crystal; space group; system; method; remark; result; experiment
Ag2F8GaNi; Cmmm, no. 65; palladium incorporated on the silver sublattice, substitution level 1/4; r2SCAN; -; "length of lattice vector a 7.128 Å; cell parameter along the b axis 7.268 Å; length of lattice vector c 6.153 Å; ⟨d_NN⟩ (dopant site, 6-fold coordination) 2.225 Å; volumetric strain based on volume per atom -1.631 %"; -
Mg5Zr4; I4/mmm; -; r2SCAN; -; "length of lattice vector a 9.814 Å; length of lattice vector c 4.255 Å; ρ_calc 3.942 g/cm^3; nearest-neighbor distance averaged over all atoms 3.095 Å; min. internuclear distance 3.083 Å"; -
Ti2V2Mn; I4/mmm; -; v2-sregTM; -; theoretical E_gap 0.00 eV; -
orthorhombic FeSi2; -; -; HSE12; -; "theoretical maximum bandgap in the neighbourhood of the Fermi energy 2.039 eV; theoretical E_LUMO − E_HOMO 2.039 eV"; band gap 0.83 eV (β, single crystal, indirect, p-type, extrapolated to 0 K, exciton binding energy of 12.6 meV assumed, optical absorption)
2H-Se2W; P6_3/mmc, no. 194; lithium incorporated on the tungsten sublattice, substitution level 1/18; r²SCAN+D3(BJ); doubtful; substitutional energy 2.99 eV; -
CrV4W3 (110); P4/mmm, no. 123; slab thickness = 8.5 Å; HSE06; doubtful: it includes the strain energy of another functional's geometry; surface formation energy 3.21 J/m2; -
CdZn5Te6; P3m1; -; DD-r²SCANH; -; "theoretical maximum bandgap in the neighbourhood of the Fermi energy 2.159 eV; theoretical E_LUMO − E_HOMO 2.159 eV"; -
C2SiV; P3m1, no. 156; neutral vanadium self-interstitial, 48-atom supercell, referenced to the pure elements; optB86b-vdW; doubtful: it includes the strain energy of another functional's geometry; energy of formation 0.41 eV; -
CoFeNi4 (110); Pmm2, no. 25; slab thickness = 6.0 Å; SOGGA; -; "average DOS within approximately ±0.2 eV of the Fermi level 1.270 states/eV per atom; largest local spin magnetic moment μ_spin 2.881 Bohr magnetons"; -
L12 CoNi3; -; -; r2SCAN; -; "spin polarization near E_F -80.38 %; largest local spin magnetic moment μ_spin 1.982 Bohr magnetons"; CoNi3 (Fm-3m): ordered moment 1.9 μB (for Co, neutron diffraction)
GeSnSr2Zn2; P-6m2, no. 187; -; r²SCAN+rVV10; -; formation energy per atom -0.61 eV atom⁻¹; -
MoNbSe2Te2; Cm, no. 8; -; SevenNet-l3i5 (machine-learned potential); doubtful: it includes the strain energy of another functional's geometry; formation energy per atom -0.52 eV atom⁻¹; -
PtNi2Si4; R-3m; -; LDA; -; theoretical E_gap 0.00 eV; -
H10MgO10P2; P-1, no. 2; germanium incorporated on the phosphorus sublattice, substitution level 1/4; rVV10; -; "theoretical maximum bandgap in the neighbourhood of the Fermi energy 3.923 eV; theoretical E_LUMO − E_HOMO 0.422 eV"; -
Ir5Ti; Cmmm, no. 65; -; r²SCAN+SOC; -; average DOS within approximately ±0.2 eV of the Fermi level 0.782 states/eV per atom; -
BiNbO4 (110); Cmc2_1, no. 36; slab thickness = 11.3 Å; r2SCAN; -; ionization potential (IP) 6.71 eV; -
Au2CoLa5 (010); Pbam, no. 55; slab thickness = 12.4 Å; HSEsol; -; theoretical E_gap 0.00 eV; -
ordered In0.8Al0.2P (100); I-4m2, no. 119; slab thickness = 8.2 Å; HSEsol; -; theoretical direct gap E_g,dir 2.086 eV; In0.8Al0.2P (P63mc): band gap 1.8 eV (nanostructure, 300 K, broad cathodoluminescence peak assigned to the shell)
Na9Ta2Te12V; P3m1, no. 156; -; r²SCAN+D3(BJ)-ATM; -; electron effective mass m* 0.83 m0; -
GeSi7Sn6; Imm2, no. 44; magnesium incorporated on the tin sublattice (site 6 of 6), substitution level 1/12; MS-B86bl; doubtful: it includes the strain energy of another functional's geometry; substitutional energy 1.36 eV; -
CoPdNi2; R3m; (11-20) surface, 7.7 Å film; HSE06; doubtful: the run may have ended in a false, metastable or unconverged electronic or spin state; "average DOS within approximately ±0.2 eV of the Fermi level 0.237 states/eV per atom; spin polarization near E_F -1.33 %; largest local spin magnetic moment μ_spin 2.211 Bohr magnetons"; -
CaRhAl11; P-1; neutral Al vacancy (next to 12 Al, 1 Ca and 1 Rh), 26-atom cell; r²SCAN+SOC; -; average DOS within approximately ±0.4 eV of the Fermi level 0.353 states/eV per atom; -
AgInTiZn (110); P4mm, no. 99; slab thickness = 6.3 Å; r²SCAN+SOC; -; vacuum work function 4.21 eV; -
AsPRh (001); P2_1, no. 4; slab thickness = 13.7 Å; HSE06; doubtful; vacuum work function 5.09 eV; -
LaF2I; R-3m; neutral F vacancy (6-fold site), 32-atom cell, from the pure elements; LDA; doubtful: it includes the strain energy of another functional's geometry; energy of formation 6.53 eV; -
As4Ca2Pd3Sc; P-4m2, no. 115; neutral arsenic vacancy (site 2 of 3), 40-atom simulation cell; PBEsol; -; average DOS within approximately ±0.4 eV of the Fermi level 0.353 states/eV per atom; -
CsH4KPd (100); I-4m2, no. 119; slab thickness = 15.2 Å; r²SCAN+D3(BJ)-ATM; -; EA 1.69 eV; -
Au2MgScSi2; Amm2, no. 38; aluminum incorporated on the silicon sublattice, substitution level 1/8; PBEsol; -; substitutional energy 0.31 eV; -
La3N3Pd2Si2 (100); I4/mmm, no. 139; slab thickness = 3.9 Å; HSE06; -; vacuum work function 2.61 eV; -
Al2AsGa4N2P3; P1, no. 1; -; PBEsol; -; ΔE_mix vs. Cm Ga6N2P3As and Cm Al6N2P3As 25.83 meV per atom; -
MnScSi (001); P4/nmm, no. 129; slab thickness = 13.3 Å; r2SCAN; -; theoretical E_gap 0.00 eV; -
NiSe6V2; C2/m, no. 12; arsenic incorporated on the selenium sublattice (site 2 of 3), substitution level 1/18; HSE12s; -; average DOS within approximately ±0.4 eV of the Fermi level 0.202 states/eV per atom; -